{"compound": "Rh3YC", "space_group": "Pm-3m", "system": "+1.5% strain applied along the [111] axis", "method": "r2SCAN+D3(BJ)", "lowest zone-center optical phonon frequency (negative if imaginary) [cm⁻¹]": 94.46}
{"compound": "Ga2PN", "space_group": "P-4m2", "system": "external pressure of 2 GPa", "method": "DFT (PBEsol)", "average volume per atom [A^3/atom]": 15}
{"compound": "HgInAlTe4", "space_group": "I-4", "system": "+1.2% uniaxial strain along [110]", "method": "DFT (PBEsol)", "average volume per atom [A^3/atom]": 33}
{"compound": "NbTaVC3", "space_group": "I4mm", "method": "SevenNet-l3i5 (machine-learned potential)", "average volume per atom [A^3/atom]": 11}
{"compound": "NbZrPbNaO6", "space_group": "F-43m", "method": "HSE06@PBE", "calculated minimum direct energy gap [eV]": 4.493}
{"compound": "zirconium silicon telluride", "space_group": "P4/nmm", "method": "DFT (PBEsol)", "B0 [GPa]": 74, "measured": "bulk modulus = 40.9 GPa (single crystal, high-pressure single-crystal X-ray diffraction)"}
{"compound": "Ge3Si", "space_group": "P-4m2", "system": "-2% biaxial strain in the (100) plane", "method": "DFT (PBEsol)", "average volume per atom [A^3/atom]": 22}
{"compound": "Sn2Si3CGe4", "space_group": "R3m", "system": "(0001)-plane biaxial strain: +1.5%", "method": "DFT (PBE)", "calculated bandgap [eV]": 0.0}